According to DFT-r2SCAN, Y₂NiZnSi₂ in No. 187 has a mean atomic volume of 19.0 Å³/atom.
At the DFT-r2SCAN level, Sc₃PtSi₃ in No. 62 shows a mean atomic volume of 17.2 Å³/atom.
According to r2SCAN+rVV10, CoSbTe in P2/m has a mean atomic volume of 20.7 Å³/atom.
According to DFT-r2SCAN, Mg₂CdTe₃ in No. 9 has a mean atomic volume of 34.2 Å³/atom.
At the DFT-r2SCAN level, SiSe₂ in No. 122 shows a mean atomic volume of 26.5 Å³/atom. When SiSe2 (Ibam) is measured, the volume is 28.28 Å³/atom (diffraction).
At the r2SCAN+rVV10 level, Rb2CdGeTe4 in I-42m shows a mean atomic volume of 34.8 Å³/atom.
According to DFT-r2SCAN, AgSbTe in Pnma has a mean atomic volume of 33.3 Å³/atom.
At the DFT-HSE06 level, Sn₅Te₆ in No. 12 shows a mean atomic volume of 32.6 Å³/atom.
According to DFT-r2SCAN, RuZn₃ in No. 139 has a mean atomic volume of 13.5 Å³/atom. Experimentally, RuZn3 (I4/mmm) has a volume of 13.80 Å³/atom (293 K, diffraction).
According to r2SCAN+rVV10, NaH₃Se₂O₆ in No. 14 has a mean atomic volume of 11.4 Å³/atom.
At the DFT-r2SCAN level, ThPtAl in No. 189 shows a mean atomic volume of 21.3 Å³/atom.
At the DFT-r2SCAN level, Ag₂SnTeS₂ in No. 44 shows a mean atomic volume of 27.3 Å³/atom.